DFT results

At the PET-OMAD-S (machine-learned potential) level, CdLaAg2 in No. 166 shows a softest optical mode frequency at q = 0 (negative if unstable) of 45.55 cm⁻¹. At the PBEsol+U level, ZnAl2Se4 in P-42m shows an ε(0) of 9.4. At the LDA level, Si3GeN4 in No. 6 shows a cell volume per atom of 12.6 Å³ per atom. According to HSE06, Ga2Al2P3Sb in No. 5 (at 3 GPa) has a softest optical mode frequency at q = 0 (negative if unstable) of 93.01 cm⁻¹. According to r²SCAN, TiMoCSi in No. 25 has a ρ of 5.725 g/cm^3, an average nearest-neighbor distance ⟨dNN⟩ of 2.263 angstrom, a lattice parameter a of 2.923 angstrom, a b of 5.631 angstrom, a lattice parameter c of 6.481 angstrom and a d_avg (Mo site to first-shell neighbours) of 2.143 angstrom. According to HSE06+BSE, ilmenite-type sodium niobium oxide has a binding energy of the first direct exciton of 1.271 eV, an energy of the first bright exciton of 4.551 eV and a refractive index n at 589 nm with electron-hole interaction of 2.118. At the HSE06 level, Cd3ZnSeTe3 in No. 160 (ε_biax = -2.25% in the (10-10) plane, all other strains zero) shows a softest optical mode frequency at q = 0 (negative if unstable) of 22.76 cm⁻¹. According to PBEsol+D3, HgZn4Se3Te2 in No. 160 has a calculated bandgap energy of 0.00 eV. At the PBEsol level, SrAgBi in No. 186 shows a softest optical mode frequency at q = 0 (negative if unstable) of 50.29 cm⁻¹. At the HSE06 level, NaAgHgGeSSe3 in P1 (+2% biaxial strain in the (010) plane) shows a lattice parameter a of 5.905 angstrom, a b of 5.706 angstrom, a lattice parameter c of 7.658 angstrom, a ρ of 5.138 g/cm^3, an average nearest-neighbor distance ⟨dNN⟩ of 2.441 angstrom and a shortest S–neighbor distance in the first coordination shell of 2.231 angstrom. At the HSE06 level, HfZr4Se10 in No. 164 (+2% strain applied along the [11-20] axis) shows a calculated direct band gap of 1.634 eV. Experimentally, MgS (Fm-3m) has a highest zone-centre phonon of 240 cm⁻¹ (infrared spectroscopy). According to HSE06, zinc-blende magnesium sulphide (remark: without LO-TO splitting) has a highest phonon wavenumber at q = 0 (without LO–TO splitting) of 335 cm⁻¹. Experiment gives MgZn3O4 (alloy, P63mc) a band gap of 3.83 eV (film, optical absorption). According to evGW@r2SCAN, MgZn3O4 in No. 121 has a calculated direct band gap of 4.155 eV. At the PBEsol level, BaMg in No. 221 shows a cell volume per atom of 39.2 Å³ per atom. According to LDA (VWN), In3Te4 in No. 166 has a D(E) averaged from about 0.2 eV below to about 0.2 eV above EF of 0.280 states/eV per atom. According to PBEsol, CuSiAsS in No. 160 has a C44 of 35.71 GPa, a Poisson's ratio (Hill) of 0.291, a vL (polycrystal) of 5.705 km/s, a transverse wave speed cT in a polycrystalline solid of 3.099 km/s and a Debye temperature from elastic constants of 387.6 K.